Computed values

Na3 O1 S3 V1 (Pnma, orthorhombic) by Boltzmann equation in r2SCAN+rVV10 => ratio of coherence conductivity κ$_c$ to total lattice thermal conductivity κ$_L$ at 300 K (BTE with the r2SCAN functional) 18.09 %, lattice thermal conductivity anisotropy ratio κ$_{max}$/κ$_{min}$ at 300 K (BTE, r2SCAN) 1.79, lowest principal lattice thermal conductivity at 300 K from the phonon Boltzmann equation with r2SCAN force constants 1.12 W/(m·K), mean relative phonon linewidth at 300 K (BTE, r2SCAN) 5.25 %, r²SCAN+rVV10 κ$_l$,avg at T = 300 K 1.6 W/(m·K)
As1 Cd2 P3 Sn2 (C2, monoclinic) by Boltzmann equation in r2SCAN+rVV10 => ratio of coherence conductivity κ$_c$ to total lattice thermal conductivity κ$_L$ at 300 K (BTE with the r2SCAN functional) 0.44 %, lattice thermal conductivity anisotropy ratio κ$_{max}$/κ$_{min}$ at 300 K (BTE, r2SCAN) 1.15, lowest principal lattice thermal conductivity at 300 K from the phonon Boltzmann equation with r2SCAN force constants 11.12 W/(m·K), mean fractional phonon linewidth ⟨Γ/ω⟩ at T = 300 K from vdW-corrected r²SCAN 0.9 %, BTE-calculated mean phonon thermal conductivity κ$_{ph}$ at 300 K using the r²SCAN functional 12.02 W/(m·K)
zircon-type ThGeO$_4$ by Boltzmann equation in r2SCAN => ratio of coherence conductivity κ$_c$ to total lattice thermal conductivity κ$_L$ at 300 K (BTE with the r2SCAN functional) 3.00 %, lattice thermal conductivity anisotropy ratio κ$_{max}$/κ$_{min}$ at 300 K (BTE, r2SCAN) 1.15, lowest principal lattice thermal conductivity at 300 K from the phonon Boltzmann equation with r2SCAN force constants 10.69 W/(m·K), mean relative phonon linewidth at 300 K (BTE, r2SCAN) 1.30 %, BTE-calculated mean phonon thermal conductivity κ$_{ph}$ at 300 K using the r²SCAN functional 11.22 W/(m·K)
S2 Sn1 (Fd-3m, cubic) by Boltzmann equation in r2SCAN => ratio of coherence conductivity κ$_c$ to total lattice thermal conductivity κ$_L$ at 300 K (BTE with the r2SCAN functional) 4.89 %, lattice thermal conductivity anisotropy ratio κ$_{max}$/κ$_{min}$ at 300 K (BTE, r2SCAN) 1.00, lowest principal lattice thermal conductivity at 300 K from the phonon Boltzmann equation with r2SCAN force constants 6.50 W/(m·K), mean relative phonon linewidth at 300 K (BTE, r2SCAN) 1.93 %, mean phonon thermal conductivity at 300 K calculated with the r2SCAN functional 6.5 W/(m·K) [experiment: S2 Sn1 (P-3m1): thermal conductivity = 3.45 W/(m K) (nanostructure, 16 nm, in the basal plane, 295 K, microfabricated thermoelectric measurement platform)]
chalcopyrite ZnSiAs$_2$ by Boltzmann equation in r2SCAN => ratio of coherence conductivity κ$_c$ to total lattice thermal conductivity κ$_L$ at 300 K (BTE with the r2SCAN functional) 0.71 %, lattice thermal conductivity anisotropy ratio κ$_{max}$/κ$_{min}$ at 300 K (BTE, r2SCAN) 1.08, lowest principal lattice thermal conductivity at 300 K from the phonon Boltzmann equation with r2SCAN force constants 20.80 W/(m·K), mean phonon Γ/ω (r2SCAN, 300 K) 0.5 %, BTE-calculated mean phonon thermal conductivity κ$_{ph}$ at 300 K using the r²SCAN functional 21.98 W/(m·K) [experiment: thermal conductivity = 14 W/(m K) (300 K)]
Ag2 Be1 Sn1 Te4 (I-42m, tetragonal) by Boltzmann equation in r2SCAN+rVV10 => ratio of coherence conductivity κ$_c$ to total lattice thermal conductivity κ$_L$ at 300 K (BTE with the r2SCAN functional) 4.18 %, mean relative phonon linewidth at 300 K (BTE, r2SCAN) 2.85 %
hexagonal DyInO$_3$ by Boltzmann equation in r2SCAN => ratio of coherence conductivity κ$_c$ to total lattice thermal conductivity κ$_L$ at 300 K (BTE with the r2SCAN functional) 4.30 %, lattice thermal conductivity anisotropy ratio κ$_{max}$/κ$_{min}$ at 300 K (BTE, r2SCAN) 1.16, lattice thermal conductivity along the least conductive direction at 300 K (r2SCAN) 11.62 W/(m·K), mean relative phonon linewidth at 300 K (BTE, r2SCAN) 1.81 %, BTE-calculated mean phonon thermal conductivity κ$_{ph}$ at 300 K using the r²SCAN functional 12.24 W/(m·K)
Ga2 O1 Y4 (P2$_1$/m, monoclinic) by Boltzmann equation in r2SCAN => ratio of coherence conductivity κ$_c$ to total lattice thermal conductivity κ$_L$ at 300 K (BTE with the r2SCAN functional) 6.46 %, mean relative phonon linewidth at 300 K (BTE, r2SCAN) 1.63 %
Cd1 Cs1 Se3 Tb1 (Cmcm, orthorhombic) by Boltzmann equation in r2SCAN => ratio of coherence conductivity κ$_c$ to total lattice thermal conductivity κ$_L$ at 300 K (BTE with the r2SCAN functional) 7.56 %, lattice thermal conductivity anisotropy ratio κ$_{max}$/κ$_{min}$ at 300 K (BTE, r2SCAN) 3.86, lowest principal lattice thermal conductivity at 300 K from the phonon Boltzmann equation with r2SCAN force constants 0.43 W/(m·K), mean relative phonon linewidth at 300 K (BTE, r2SCAN) 2.44 %, mean phonon thermal conductivity at 300 K calculated with the r2SCAN functional 1 W/(m·K)
2H-GaP by Boltzmann equation in r2SCAN+rVV10 => ratio of coherence conductivity κ$_c$ to total lattice thermal conductivity κ$_L$ at 300 K (BTE with the r2SCAN functional) 0.05 %, lattice thermal conductivity anisotropy ratio κ$_{max}$/κ$_{min}$ at 300 K (BTE, r2SCAN) 1.07, lowest principal lattice thermal conductivity at 300 K from the phonon Boltzmann equation with r2SCAN force constants 107.61 W/(m·K), mean relative phonon linewidth at 300 K (BTE, r2SCAN) 0.51 %, BTE-calculated mean phonon thermal conductivity κ$_{ph}$ at 300 K using the r²SCAN functional 112.71 W/(m·K), average lattice thermal conductivity at 300 K for a grain size of 20 nm (r2SCAN+rVV10) 8.11 W/(m·K) [experiment: GaP (cubic, F-43m): thermal conductivity = 75.2 W/(m K) (298 K)]
Ba1 Cu1 Si1 Te3 (Pc, monoclinic) by Boltzmann equation in r2SCAN+rVV10 => ratio of coherence conductivity κ$_c$ to total lattice thermal conductivity κ$_L$ at 300 K (BTE with the r2SCAN functional) 28.09 %, lattice thermal conductivity anisotropy ratio κ$_{max}$/κ$_{min}$ at 300 K (BTE, r2SCAN) 1.07, lowest principal lattice thermal conductivity at 300 K from the phonon Boltzmann equation with r2SCAN force constants 0.47 W/(m·K), mean relative phonon linewidth at 300 K (BTE, r2SCAN) 4.09 %, BTE-calculated mean phonon thermal conductivity κ$_{ph}$ at 300 K using the r²SCAN functional 0.48 W/(m·K)
zinc-blende MgSe (F-43m) by Boltzmann equation in r2SCAN+rVV10 => ratio of coherence conductivity κ$_c$ to total lattice thermal conductivity κ$_L$ at 300 K (BTE with the r2SCAN functional) 0.69 %, lattice thermal conductivity anisotropy ratio κ$_{max}$/κ$_{min}$ at 300 K (BTE, r2SCAN) 1.00, lowest principal lattice thermal conductivity at 300 K from the phonon Boltzmann equation with r2SCAN force constants 25.40 W/(m·K), mean relative phonon linewidth at 300 K (BTE, r2SCAN) 0.69 %, r²SCAN+rVV10 κ$_l$,avg at T = 300 K 25.4 W/(m·K)
BaGe6N8 (Imm2) by Boltzmann equation in r2SCAN => ratio of coherence conductivity κ$_c$ to total lattice thermal conductivity κ$_L$ at 300 K (BTE with the r2SCAN functional) 2.66 %, mean relative phonon linewidth at 300 K (BTE, r2SCAN) 0.95 %, mean phonon thermal conductivity at 300 K calculated with the r2SCAN functional 10.3 W/(m·K)
clinopyroxene NaScGe2O6 by Boltzmann equation in r2SCAN => ratio of coherence conductivity κ$_c$ to total lattice thermal conductivity κ$_L$ at 300 K (BTE with the r2SCAN functional) 20.04 %, lattice thermal conductivity anisotropy ratio κ$_{max}$/κ$_{min}$ at 300 K (BTE, r2SCAN) 1.60, lowest principal lattice thermal conductivity at 300 K from the phonon Boltzmann equation with r2SCAN force constants 2.50 W/(m·K), mean relative phonon linewidth at 300 K (BTE, r2SCAN) 3.52 %, mean phonon thermal conductivity at 300 K calculated with the r2SCAN functional 3.06 W/(m·K)